Computed values

Boltzmann equation in r2SCAN+rVV10, with Ga's mass set to 137.3 predicts that luzonite-type In₀.₂₅Ga₀.₇₅As (temperature: 300, mass of: Ga, mass: 137.3) has a wave-like tunneling fraction of the lattice thermal conductivity at 300 K from the Boltzmann transport equation in r2SCAN with the mass of one element altered of 1.00 %, a r2SCAN BTE 4ph share of heat-carrying phonon scattering at T = 300 K with mass substitution on one element of 18.0 %, a mean free path above which phonons carry half of the heat at 300 K (Boltzmann transport equation, r²SCAN, altered mass for one element) of 490.1 nm, a r2SCAN phonon thermal conductivity in the a direction at 300 K from Boltzmann transport theory with one element's mass artificially altered of 30.84 W/m·K, a κL along b at 300 K (r2SCAN, phonon BTE, modified mass for one element) of 30.84 W/m·K and a r²SCAN Boltzmann transport lattice thermal conductivity κ_lat along c at 300 K with an artificial mass for one element of 30.84 W/m·K.

r2SCAN+rVV10 gives SnHgAg₂Te₂S₂ (C2, no. 5) an ω_max(Γ) without LO-TO splitting of 308 cm^-1.

r2SCAN+rVV10 gives AlZn₂CuSe₄(110) surface (I4̄2m, no. 121) a specific surface energy of 0.60 J/m².

Boltzmann equation in r2SCAN gives BaSn3O4 (P-62c) a wave-like tunneling fraction of the lattice thermal conductivity at 300 K calculated with r2SCAN of 5.15 %, a highest-to-lowest directional ratio of lattice thermal conductivity κl at 300 K obtained by solving the BTE with r2SCAN force constants of 3.76, a lowest principal lattice thermal conductivity at 300 K from the phonon Boltzmann equation with r2SCAN force constants of 1.84 W/m·K, a r2SCAN average phonon linewidth-to-frequency ratio at 300 K of 2.6 % and an isotropic average of the lattice thermal conductivity tensor at 300 K (Boltzmann transport, r2SCAN meta-GGA) of 3.54 W/m·K.

derived from AMSET without the carriers' screening of phonons (r2SCAN's bands fitted to HSE06's, with spin-orbit coupling), and from the phonons' Boltzmann equation (r2SCAN) predicts that Pd₃Nb₂Se₈ (Pbam, no. 55) has a ZT_max (p-type, T = 300 K, calculated κph) of 0.0487.

HSE06 hybrid DFT predicts that SnCaI₄ (P2/m, no. 10) has a calculated direct gap Eg^dir of 3.24 eV, a crystal density of 4.01 g/cm3 and an energy relative to competing phases of 0 meV/atom.

HSE06 hybrid DFT predicts that Cs2Te3 (Cmc21) has a calculated energy gap of 1.20 eV.

r2SCAN+rVV10 predicts that MoV₃O₆(101̄4) surface (R3, no. 146) has a specific surface energy of 2.01 J/m².

DFT (PBEsol) predicts that Pd₈Fe₃ (C2/m, no. 12) has a mean spin polarisation of the phonon-limited current of 92 %, a highest spin polarisation of the phonon-limited conductivity along any direction of 95 %, an abs(mean current spin polarization), e–ph scattering only of 92 % and a minimum eigenvalue of the electron-phonon resistivity tensor ρe-ph at 300 K of 3.95 μΩ·cm.

HSE06 hybrid DFT predicts that silver sulfide (Cmcm, no. 63) has a highest Γ-point phonon frequency without LO–TO splitting (HSE06) of 322 cm^-1, a HSE06 differential Raman cross section per unit volume of the most intense peak between 150 and 450 cm⁻¹ of 2774.4 10⁻⁹ per cm and steradian, a HSE06 Raman efficiency summed over all non-longitudinal modes between 150 and 450 cm⁻¹ of 2926.3 10⁻⁹ per cm and steradian, a HSE06 peak area of the strongest Raman mode in the 150–450 cm⁻¹ region, normalized to the area of the entire spectrum of 95 % and a position of the strongest Raman peak between 150 and 450 cm⁻¹ (HSE06) of 221 cm^-1.

r2SCAN meta-GGA predicts that ordered PbZr₀.₅Ti₀.₅O₃ (P4mm, no. 99) has a ΔHf of -2.63 eV/atom.

HSEsol predicts that hexagonal lithium peroxide (P6₃/mmc, no. 194) has a calculated direct gap Eg^dir of 4.74 eV, a crystal density of 2.45 g/cm3 and an energy relative to competing phases of -27 meV/atom. When Li2O2 (P63/mmc) is measured, the optical gap is 3.0 eV (powder, 295 K, UV/Vis diffuse reflectance) and the density is 2.3 g/cm³.

r2SCAN meta-GGA predicts that Ga₇Cu₂Ru(111) surface (P4/mnc, no. 128) has a specific surface energy of 1.03 J/m².

r2SCAN, with HSE06's ε∞ predicts that MgGd₂O₄ (Pnma, no. 62) has a highest phonon frequency at Γ with the non-analytical term correction of 703 cm^-1.

r2SCAN meta-GGA gives Al₂Cu₃La (Cmmm, no. 65) a net spin moment of 0.00 μB/atom.

r2SCAN meta-GGA predicts that Zr₂N(221) surface (P4₂/mnm, no. 136) has a work function of 3.15 eV.